Computed values

spinel Mn₃ZnLi₂O₈ by r2SCAN -> V/N 9.7 Å³/atom; vs experimental value: volume 9.82 Å³/atom (diffraction)
Tl2Ti2O7 (Fd-3m) by r2SCAN -> V/N 11.8 Å³/atom